Calculated properties

Compound & Space group & Case & Method & Remark & Result & expt. \\
\hline
Pd & Fm-3m & - & EAM (force field) & - & Voigt–Reuss–Hill shear modulus 49.35 GPa; VRH-averaged elastic modulus E 136.5 GPa; elastic stiffness coefficient c11 232.7 GPa; elastic stiffness coefficient c12 175.7 GPa; elastic stiffness coefficient c44 71.24 GPa & shear modulus 43 GPa (polycrystal), Young's modulus 112 GPa, C11 227.1 GPa (cubic, single crystal), C12 176.1 GPa (0 K, low-temperature limit), C44 71.73 GPa (cubic, single crystal, 300 K) \\
C1 Nb2 & P-3m1 & biaxial ε∥ = +0.5%, (0001) plane & MACE-MPA-0 (machine-learned potential) & without LO-TO splitting & ω_max(Γ) 542 cm^-1 & - \\
Tl3BiF6 & Fm-3m & - & PBE0 & - & theoretical minimum direct band gap 4.413 eV & - \\
PbZrO3 & Pm-3m & at 5 GPa & SevenNet-l3i5 (machine-learned potential) & - & B0 174 GPa & PbZrO3 (Pbam) at ambient pressure: bulk modulus 102 GPa \\
Mo4S5Se3 & P3m1 & - & GFN1-xTB (tight binding) & doubtful: it relaxed to a cell whose proportions differ from the given one's by over 8% & theoretical electronic band gap 0.4 eV & - \\
HfNbWC3 & P3m1 & - & MACE-MPA-0 (machine-learned potential) & - & B0 334 GPa & - \\
GeSiO4 & Cmmm & +2% uniaxial strain along [100] & GGA-PBEsol & without LO-TO splitting & ω_max(Γ) 856 cm^-1 & - \\
HfZrSiO6 & P3m1 & on the lattice of HfZrTiO6 & r²SCAN & - & mean NN distance 2.016 angstrom; avg. NN distance at the Si site (8 neighbors) 2.031 angstrom & - \\
Cd1 S2 Se2 Zn3 & R3m & biaxial ε∥ = +2.4%, (11-20) plane & r²SCAN & - & atomic volume 23 Å^3/atom & - \\
wurtzite MgO & P63mc & - & rigid-ion Morse (force field) & - & Voigt–Reuss–Hill shear modulus 28.01 GPa; VRH-averaged elastic modulus E 77.74 GPa; elastic stiffness coefficient c11 171.6 GPa; elastic stiffness coefficient c12 116.5 GPa; elastic stiffness coefficient c13 103.4 GPa; elastic stiffness coefficient c33 108.8 GPa & MgO (NaCl type, Fm-3m): Young's modulus 310 GPa (polycrystal); MgO (periclase, Fm-3m): shear modulus 130.8 GPa (single crystal, 298 K, Hill average from single-crystal moduli) \\
Ga1 Ge2 In1 Te5 & P3m1 & - & DFT-LDA & - & atomic volume 27 Å^3/atom & - \\
AgCuAl & P3m1 & - & GGA-PBEsol & - & a-axis lattice constant 2.810 angstrom; c lattice constant 6.408 angstrom; density 7.518 g/cm^3; mean NN distance 2.604 angstrom & - \\
SrAl2 & Fd-3m & on the lattice of SrPd2 & GGA-PBE & - & density of states N(E) averaged over approximately EF ± 0.2 eV 0.456 states/eV per atom & - \\
TiNi4As2 & P42/mnm & +1.5% uniaxial strain along [110] & MACE-MPA-0 (machine-learned potential) & - & atomic volume 13 Å^3/atom & - \\
cubic BaCl2 & Fm-3m & ε_[001] = -1.5%, uniaxial & r²SCAN & - & effective mass of electrons 0.41 m0 & - \\
ZrSe2 & - & sheet & HSEsol & - & electron affinity (EA) 5.0 eV & - \\